Calculated properties

1. Pd2Pt12MoV in I4/mmm, #139: HSE12s computed band gap 0.00 eV
2. InGa6P3As4 in P1, neutral Ga vacancy (site 3 of 6), 28-atom cell, from the pure elements: r2SCAN+D3(BJ) defect formation energy 3.96 eV
3. SnInNi3S2 in R-3m, #166: LDA electronic DOS in a window of about ±0.4 eV centered on the Fermi energy 0.509 states/eV per atom
4. Hg2Cd4Se3Te3 in P3m1, #156: PBEsol computed HOMO-LUMO energy gap ΔE_HL 0.000 eV
5. double perovskite Cs2NaSbCl6 in Fm-3m: HSE06 lattice parameter a 10.88 Å [observed: a = 10.778 Å (X-ray powder diffraction)]
6. Sc3HfPt12 in P4/mmm, neutral Pt vacancy (site 1 of 5), 32-atom cell: LAK electronic DOS in a window of about ±0.4 eV centered on the Fermi energy 0.525 states/eV per atom
7. Ta2HfC2(010) surface in Immm, #71, thickness t = 4.3 Å: PET-OMAD-S (machine-learned potential) γ_surf 2.48 J/m²
8. TaTi2O6 in P-31m, (11-20) surface, 5.0 Å film: PBEsol γ_surf 1.01 J/m²
9. Cu3La3Mg3As2P4 in Cm, #8: HSE06 computed band gap 1.08 eV
10. Mg4SiGeO8 in P3m1, #156: HSE06 bulk modulus K 120 GPa
11. Ti3Si in Cmcm, #63, Ge_Si center, 1 out of 8: r2SCAN+rVV10 (remark: doubtful: the cells may differ in a second way, such as a distortion that only some of them made, so their differences needn't come from the stated change) electronic DOS in a window of about ±0.4 eV centered on the Fermi energy 0.980 states/eV per atom
12. CuLa2Si(11-20) surface in R3m, #160, thickness t = 4.2 Å: HISS electron work function 2.74 eV
13. Ir2Fe(100) surface in C2/m, #12, thickness t = 14.0 Å: PBEsol (remark: not the ground state) γ_surf 3.21 J/m²
14. Pd6ScMg in P4/mmm, #123, neutral V_Mg center, calculated in a cell of 32 atoms: r2SCAN electronic DOS in a window of about ±0.4 eV centered on the Fermi energy 0.811 states/eV per atom
15. Ca3Ag2 in P4/mbm, (101) surface, 11.4 Å film: HSE06 computed band gap 0.00 eV
16. Bi2AsS2(010) surface in C2/m, #12, thickness t = 6.1 Å: HISS electron affinity 4.39 eV